## Li2MgBr4 (Pmn21)
r²SCAN, for one domain at 0 K results
absolute c-axis piezoelectric strain coefficient d_33: 16.5 pC/N

## As2TeSe2 (R-3m, rhombohedral), temperature: 600, doping: 20
a constant relaxation time in r²SCAN with spin-orbit coupling results
constant-relaxation-time thermoelectric power for 10²⁰ electrons/cm³ at 600 K: -174 uV/K
thermopower at 600 K for hole doping of 10²⁰ cm⁻³ within the constant scattering time approximation: 183 uV/K

## TaCoP (Pnma, orthorhombic)
r2SCAN meta-GGA results
largest site-resolved magnetic moment: 0.71 Bohr magnetons
net magnetization: 0.23 T
absolute value of the spin polarization at E_F: 12 %
min(E_non-FM) − E_FM: 19 meV per magnetic atom

## Lu5Hg2N5 (I4/mmm, tetragonal)
r²SCAN+rVV10, for the best-conducting or the mean polarisation results
lowest plasmon energy ħω_p (highest-conductivity or averaged polarization): 0.65 eV

## Li8ZrO6 (R-3, rhombohedral)
DD-r²SCANH with spin-orbit coupling results
calculated VBM–CBM gap: 8.4 eV

## 2H-CdI2
r²SCAN+rVV10 results
volume: 36 Å^3/atom
measured: CdI2 (P3m1): volume = 35.48 Å³/atom (diffraction)

## fluorite-type NbH2 (Fm-3m)
r2SCAN meta-GGA results
volume: 8 Å^3/atom
measured: volume = 7.92 Å³/atom (diffraction)

## Ba2YVO6 (Amm2, orthorhombic)
DD-r²SCANH with spin-orbit coupling results
calculated VBM–CBM gap: 4.8 eV

## TaS3 (P21/m, monoclinic)
vdW-DF3-opt2 results
calculated VBM–CBM gap: 0.0 eV
measured: TaS3 (orthorhombic, C2221): band gap = 0.11 eV (charge-density-wave (Peierls) gap 2Δ, below the Peierls transition, magnetic susceptibility vs temperature)

## CaRhIn (Pnma, orthorhombic)
r2SCAN meta-GGA results
density ρ: 6.54 g/cm^3
cohesive energy per atom: 3.92 eV atom⁻¹
density of states at the Fermi energy: 0.51 per eV per atom

## full-Heusler Sr2AuBi
r²SCAN+rVV10 results
total magnetic moment per atom: 0.0 μB per atom

## Tl2Cu2ZrS4 (C2/m, monoclinic)
r2SCAN meta-GGA results
volume: 21 Å^3/atom

## YBe4Al4P8 (P-3m1)
PBEsol, quasi-harmonic to first order results
orientationally averaged linear TEC α at T = 300 K (GGA-PBEsol): 4.8 ppm/°C
DFT-PBEsol average linear TEC in the range 300–1000 K: 6.4 ppm/°C
thermodynamic Gruneisen parameter γ_th from PBEsol at T = 300 K: 0.65
PBEsol thermal pressure coefficient at 300 K: 1.24 MPa/K

## CsSb4F13 (I-4, tetragonal)
r2SCAN meta-GGA results
total magnetic moment per atom: 0.0 μB per atom

## Sc2CI2 (R-3m, rhombohedral)
r²SCAN+rVV10 results
calculated VBM–CBM gap: 0.3 eV

## ScPtAs (F-43m, cubic)
r2SCAN meta-GGA results
E_f: -1.0 eV atom⁻¹